{"compound": "VFe2Si", "space_group": "F-43m", "method": "GGA-PBEsol", "remark": "doubtful", "net magnetic moment [μB per atom]": 0.7}
{"compound": "CaCe3Se2S2", "space_group": "Cmmm", "system": "1 + 1 superlattice", "method": "TM", "net magnetic moment [μB per atom]": 0.4}
{"compound": "UBiTe", "space_group": "P4/nmm", "method": "r²SCAN", "net magnetic moment [μB per atom]": 0.9, "measured": "saturation moment per atom = 0.7333 μB (single crystal, along c, 2 K, VSM magnetisation against field)"}
{"compound": "Ni6MnBi", "space_group": "R-3m", "system": "(2,2) superlattice", "method": "optPBE-vdW", "net magnetic moment [μB per atom]": 0.6}
{"compound": "MnOF2", "space_group": "P4/mmm", "method": "SCAN+rVV10", "net magnetic moment [μB per atom]": 0.8}
{"compound": "Mn4FeCoGe2", "space_group": "P-4m2", "system": "(1,1) superlattice", "method": "optB86b-vdW", "remark": "doubtful", "net magnetic moment [μB per atom]": 0.6}
{"compound": "CoIrPt2Cu2", "space_group": "C2/m", "system": "(1,1) superlattice", "method": "GGA-PBEsol", "net magnetic moment [μB per atom]": 0.4}
{"compound": "Cs2NiRhS4", "space_group": "P2/c", "system": "(2,2) superlattice", "method": "HISS", "net magnetic moment [μB per atom]": 0.1}
{"compound": "CrFeGe2", "space_group": "Fm-3m", "method": "LDA", "net magnetic moment [μB per atom]": 0.4}
{"compound": "TiNi4", "space_group": "R-3m", "method": "HSE", "remark": "doubtful: the cell isn't fully relaxed", "net magnetic moment [μB per atom]": 0.6}
{"compound": "Gd2VAsO8", "space_group": "Pmma", "system": "(2,2) superlattice", "method": "r²SCAN", "net magnetic moment [μB per atom]": 1.2}
{"compound": "FeCoPt6", "space_group": "Fm-3m", "system": "(1,1) superlattice", "method": "GGA-PBEsol", "net magnetic moment [μB per atom]": 0.9}